Experimentally, LaBr3 (P63/m) has a volume of 30.98 Å³/atom (diffraction). Calculations on hexagonal lanthanum tribromide with PBE0 yield a volume per atom of 32 Å³ per atom. With DFT-r2SCAN, we obtain for α-cobaltous iodide a volume per atom of 33 Å³ per atom. In experiments on Pb3O4 (P42/mbc), the volume is 18.20 Å³/atom (293 K, diffraction). Calculations on trilead tetraoxide (P42/mbc) with r2SCAN+D4 yield a volume per atom of 19 Å³ per atom. In the lab, CsSmCdSe3 (Cmcm) shows a volume of 31.66 Å³/atom (153 K, diffraction). With revPBE, we obtain for CsSmCdSe3 (Cmcm) a volume per atom of 36 Å³ per atom. Calculations on CeNi2Al3 (P6/mmm) with revPBE+D3 yield a volume per atom of 16 Å³ per atom. Measurements on La3Te4 (I-43d) find a volume of 31.88 Å³/atom (diffraction). With r2SCAN0, we obtain for Th3P4-type La3Te4 a volume per atom of 32 Å³ per atom. As measured, FeTe2 (Pnnm) has a volume of 21.44 Å³/atom (diffraction). Calculations on marcasite iron ditelluride (Pnnm) with revPBE yield a volume per atom of 22 Å³ per atom. Experimentally, LuB2 (P6/mmm) has a volume of 11.26 Å³/atom (diffraction). Calculations on AlB2-type lutetium diboride with PET-MAD (a learned potential that was trained on r2SCAN), at its own relaxed structure and not DFT's yield a volume per atom of 11 Å³ per atom. When Cu (Fm-3m) is measured, the volume is 11.81 Å³/atom (diffraction). Calculations on copper (Fm-3m) with PBE+D3 yield a volume per atom of 11 Å³ per atom. Calculations on La3Si2 (lanthanum silicide) (P4/mbm) with HSEsol yield a volume per atom of 27 Å³ per atom. In the lab, K2AgIn3Se6 (C2/c) shows a volume of 29.69 Å³/atom (293 K, diffraction). With AM05, we obtain for K2AgIn3Se6 (potassium silver indium selenide) (C2/c) a volume per atom of 31 Å³ per atom. In the lab, Mn2B (I4/mcm) shows a volume of 9.29 Å³/atom (diffraction). Calculations on tetragonal dimanganese boride (I4/mcm) with vdW-DF3-opt2 yield a volume per atom of 9 Å³ per atom. In the lab, HoPt3 (Pm-3m) shows a volume of 16.78 Å³/atom (diffraction). With SCAN, we obtain for intermetallic HoPt3 (Pm-3m) a volume per atom of 16 Å³ per atom. With DFT-r2SCAN, we obtain for Ti2AlC MAX phase a volume per atom of 14 Å³ per atom. Experiment gives CoTa2O6 (P42/mnm) a volume of 11.43 Å³/atom (diffraction). Calculations on CoTa2O6 (P42/mnm) with DFT-PBEsol yield a volume per atom of 11 Å³ per atom. With rVV10, we obtain for Heusler Ni2NbGa (Fm-3m) a volume per atom of 14 Å³ per atom.